{"formula": "ZnO", "sg": "F-43m", "xc": "revPBE+D3(BJ)", "atomic volume [Å3/atom]": 12, "experiment": "ZnO (P63mc): volume 11.80 Å³/atom (diffraction)"}
{"formula": "monoclinic HfSnS₂Se₂", "sg": "Pm", "case": "+0.8% biaxial strain in the (100) plane", "xc": "PET-OMAD-S+D3(BJ) (machine-learned potential)", "atomic volume [Å3/atom]": 22}
{"formula": "cubic Cs₂RbAgF₆", "sg": "Fm3̄m", "xc": "PET-MAD-S 1.6 (machine-learned potential)", "atomic volume [Å3/atom]": 21}
{"formula": "In2GaAlSb4", "sg": "P3m1", "xc": "DFT-PBE", "atomic volume [Å3/atom]": 33}
{"formula": "tetragonal Sr₂H₂ClBr", "sg": "P4mm", "xc": "AM05", "atomic volume [Å3/atom]": 20}
{"formula": "δ′-NbN", "sg": "P63/mmc", "case": "+1.6% uniaxial strain along [0001]", "xc": "DFT-PBE", "atomic volume [Å3/atom]": 11, "experiment": "unstrained NbN (P63/mmc): volume 10.55 Å³/atom (diffraction)"}
{"formula": "2H-tungsten diselenide", "case": "-2.25% biaxial strain in the (0001) plane", "xc": "PBE+D3(BJ)", "atomic volume [Å3/atom]": 19, "experiment": "unstrained WSe2 (P63/mmc): volume 20.26 Å³/atom (diffraction)"}
{"formula": "cubic K₂AuScCl₆", "sg": "Fm3̄m", "xc": "PET-OMat-S (machine-learned potential)", "atomic volume [Å3/atom]": 28}
{"formula": "orthorhombic Ti₂NbVO₈", "sg": "Cmm2", "case": "+1.2% uniaxial strain along [010]", "xc": "DFT-PBE", "atomic volume [Å3/atom]": 11}
{"formula": "trigonal InAlAs₂", "sg": "P3m1", "xc": "DFT-PBEsol", "atomic volume [Å3/atom]": 25}
{"formula": "monoclinic Na₃V₆O₁₃", "sg": "C2/m", "xc": "PBE+U", "atomic volume [Å3/atom]": 12}
{"formula": "rhombohedral YSc₂In₂N₅", "sg": "R3̄m", "xc": "DFT-PBE", "atomic volume [Å3/atom]": 13}